With PET-OMat-S (machine-learned potential), we obtain for ordered Sr₀.₅Ca₀.₅Te₂ (space group P4/nbm) (ε_[110] = +0.8%, uniaxial) a V/N of 33.8 Å³ per atom.
With vdW-DF-C09, we obtain for Ru₂CoCu₅ (space group P3m1) a theoretical band gap of 0.00 eV.
As measured, unstrained YCoGa5 (P4/mmm) has a band gap of 0 eV (a metal, no gap). Calculations on YCoGa5 (space group P4/mmm) (+2.25% biaxial strain in the (001) plane) with vdW-DF-cx yield a theoretical band gap of 0.00 eV.
With r2SCAN, we obtain for Fe₂Pt₃Ni₃ (space group Cm) a mean density of states in a window of roughly ±0.2 eV centred on E_F of 0.870 states/eV per atom, a spin polarization near E_F of -64.13 % and a max. atomic spin moment m_s of 3.134 μB.